{"compound": "ScIrGa", "space_group": "P-62m", "method": "r2SCAN", "worst-axis ρ_0λ [×10⁻¹⁶ Ω m²]": 27.1}
{"compound": "LaSnF7", "space_group": "P21/c", "method": "r²SCAN with spin–orbit coupling", "magnitude of the valence-band spin splitting [meV]": 0.00, "spin-splitting coefficient α_VB [eV Å]": 0.00, "spin splitting Δ_CB [meV]": 0.00, "conduction band spin splitting parameter α_c [eV Å]": 0.00}
{"compound": "Ca2Cu9Zn3", "space_group": "C222", "method": "r2SCAN", "shortest Cu–Cu bond length [Å]": 2.43, "nearest-neighbour Cu–Zn distance [Å]": 2.47, "shortest Zn–Zn bond length [Å]": 2.47, "nearest-neighbour Ca–Cu distance [Å]": 2.78}
{"compound": "V4WRh", "space_group": "C2/m", "method": "r2SCAN", "elastic stiffness C46 [GPa]": -2.3}
{"compound": "C11H15N5O3", "space_group": "P-1", "method": "r²SCAN+rVV10", "mean atomic volume [A^3/atom]": 9}
{"compound": "Cu(O2)F3", "space_group": "P2/m", "method": "r²SCAN+rVV10", "elastic stiffness C46 [GPa]": 1.3}
{"compound": "Zr3SnO8", "space_group": "I-42m", "method": "r2SCAN", "main component V_zz of the EFG tensor at Sn [×10²¹ V/m²]": 9.12, "η_Q(Sn)": 0.00}
{"compound": "RbAg2Cl3", "space_group": "Immm", "method": "r²SCAN+rVV10", "energy above the hull (EAH) [meV/atom]": 14, "cohesive energy [eV atom⁻¹]": 3.05, "ρ_calc [g/cc]": 4.38}
{"compound": "Cs3NdTm2Se6", "space_group": "C2/m", "method": "HSE06", "remark": "4f levels left out", "theoretical direct band gap [eV]": 3.02}
{"compound": "MgGaAlTe4", "space_group": "I-4", "method": "r²SCAN+rVV10", "abs(C_Q) for Ga [MHz]": 3.45, "frequency of the uppermost Ga NQR line [MHz]": 1.73, "main component V_zz of the EFG tensor at Al [×10²¹ V/m²]": -0.122, "η_Q(Al)": 0.00, "abs(C_Q) for Al [MHz]": 0.434, "frequency of the uppermost Al NQR line [MHz]": 0.130}
{"compound": "SnSbBS4", "space_group": "P21", "method": "r²SCAN+rVV10", "shear elastic modulus [GPa]": 12.7, "Young's modulus E [GPa]": 31.7, "Poisson's ratio ν": 0.25, "ρ_calc [g/cc]": 3.85, "bulk modulus of elasticity [GPa]": 18.9, "elastic anisotropy (universal index)": 4.4}
{"compound": "BaAuIn6", "space_group": "P4/mmm", "method": "r2SCAN", "bare intraband plasma frequency ħω_p [eV]": 4.85, "minimum principal-axis bare plasma energy ħω_p,min [eV]": 3.44, "lowest bulk plasmon energy [eV]": 10.73, "Q_LSP (−ε′/ε″) at 633 nm": 0.08, "opaque-surface solar absorptance α_sol [%]": 35, "luminous transmittance of a 10 nm thick film [%]": 18}
{"compound": "GaHf2Te4", "space_group": "C2/m", "method": "r²SCAN+rVV10", "C_abs/V of a small sphere in water (400–700 nm) [μm²/μm³]": 14, "C_abs/V of a small sphere in water (700–1350 nm) [μm²/μm³]": 3.7}
{"compound": "C4H6PtS6", "space_group": "P21/c", "method": "r²SCAN+rVV10", "electron m* at 11° relative to the a axis [mₑ]": 0.85, "m_e* at 11° from the ab-plane normal [mₑ]": 3.0, "conduction-band effective mass along b [mₑ]": 3.5}
{"compound": "LaNi4Sn2", "space_group": "I4/mcm", "system": "119Sn Mössbauer spectroscopy", "method": "r2SCAN", "Sn Mössbauer shift δ (w.r.t. CaSnO3 or SnO2) [mm/s]": 1.48, "Sn quadrupole splitting [mm/s]": -0.70, "main component V_zz of the EFG tensor at Sn [×10²¹ V/m²]": 8.42, "η_Q(Sn)": 0.20}
{"compound": "La3Pt2Ga3", "space_group": "P-62m", "method": "r2SCAN", "worst-axis ρ_0λ [×10⁻¹⁶ Ω m²]": 24.8}
{"compound": "Ba4BiSbO", "space_group": "I4mm", "method": "r²SCAN+rVV10 shifted to the HSE06 gap", "long-wavelength limit of the optical refractive index n_∞": 2.90, "high-frequency dielectric constant": 8.38, "refractive index at a wavelength of 589 nm": 3.53, "birefringence Δn at long wavelengths": 0.055, "double refraction for 589 nm light": 0.479, "optical absorption edge at 1 μm⁻¹ (direct transitions only) [eV]": 1.15}
{"compound": "TaMoPt6", "space_group": "Pmm2", "method": "r2SCAN", "bulk modulus K [GPa]": 287}
{"compound": "Ag2CoBr4", "space_group": "I-42m", "method": "r²SCAN+U+rVV10", "main component V_zz of the EFG tensor at Br [×10²¹ V/m²]": -14.8, "η_Q(Br)": 0.23, "abs(C_Q) for Br [MHz]": 110, "frequency of the uppermost Br NQR line [MHz]": 55.6}
{"compound": "LaPt2Sn2", "space_group": "P21/m", "method": "r2SCAN", "ε″ (interband, 3 eV)": 9.7, "ε″ (interband, 5 eV)": 7.9}
{"compound": "Sr(IO3)2·H2O", "space_group": "C2/c", "method": "r2SCAN", "mean atomic volume [A^3/atom]": 14, "experiment": "volume 13.86 Å³/atom (diffraction)"}
{"compound": "DyNi3Al9", "space_group": "R32", "method": "r2SCAN", "average Bader charge of Dy [e]": 1.36, "average Bader charge of Ni [e]": -3.81, "average Bader charge of Al [e]": 1.18}
{"compound": "Mg4Pt", "space_group": "Pbam", "method": "r2SCAN", "plasma energy ħω_p [eV]": 6.29, "v_F,rms [×10⁵ m/s]": 9.07, "bulk resistivity × electron mean free path [×10⁻¹⁶ Ω m²]": 11.9, "smallest intraband plasma frequency [eV]": 5.64, "ħω_p (max) [eV]": 6.70, "product of resistivity and electron mean free path along the most favourable axis [×10⁻¹⁶ Ω m²]": 11.0}
{"compound": "La2Rh3Ir2B4", "space_group": "Fmmm", "method": "r2SCAN", "ε″ (interband, 0.5 eV)": 25, "ε″ (interband, 0.75 eV)": 25, "ε″ (interband, 1 eV)": 29, "ε″ (interband, 1.25 eV)": 25, "ε″ (interband, 1.5 eV)": 27, "ε″ (interband, 2 eV)": 18}
{"compound": "AuI5", "space_group": "C2/c", "method": "r²SCAN+rVV10", "average Bader charge of Au [e]": 0.12, "average Bader charge of I [e]": -0.02}
{"compound": "MnFe4", "space_group": "I4/m", "method": "r2SCAN", "shortest Fe–Fe bond length [Å]": 2.46, "nearest-neighbour Mn–Fe distance [Å]": 2.60}
{"compound": "rutile tin(IV) oxide", "system": "119Sn Mössbauer spectroscopy", "method": "r2SCAN", "Sn Mössbauer shift δ (w.r.t. CaSnO3 or SnO2) [mm/s]": 0.04, "Sn quadrupole splitting [mm/s]": -0.48, "main component V_zz of the EFG tensor at Sn [×10²¹ V/m²]": 5.41, "η_Q(Sn)": 0.71}
{"compound": "NaInTeS", "space_group": "Cc", "method": "r²SCAN+rVV10", "electron mass in a direction 2° away from the perpendicular to the b–c plane [mₑ]": 0.28, "conduction-band effective mass normal to that direction [mₑ]": 0.25}
{"compound": "Zr4As3P", "space_group": "R-3m", "method": "r2SCAN", "4d-projected local density of states at the Fermi level per eV per zirconium atom": 0.75, "4s-projected local density of states at the Fermi level per eV per arsenic atom": 0.007, "4p-projected local density of states at the Fermi level per eV per arsenic atom": 0.11, "3p-projected local density of states at the Fermi level per eV per phosphorus atom": 0.068}
{"compound": "Mn(PO4)F", "space_group": "P-1", "method": "r²SCAN+U", "elastic stiffness C45 [GPa]": 21.2, "elastic stiffness C46 [GPa]": -10.8, "elastic stiffness C56 [GPa]": -10.7}
{"compound": "TaV2MoO6", "space_group": "R3", "method": "r²SCAN+U", "abs(C_Q) for Mo [MHz]": 0.858, "frequency of the uppermost Mo NQR line [MHz]": 0.257}
{"compound": "Na2Cu2TeO6", "space_group": "C2/m", "method": "r²SCAN+U", "oxygen 2p occupation number per atom": 5.1, "occupied O 2p band centre relative to the VBM [eV]": -2.72}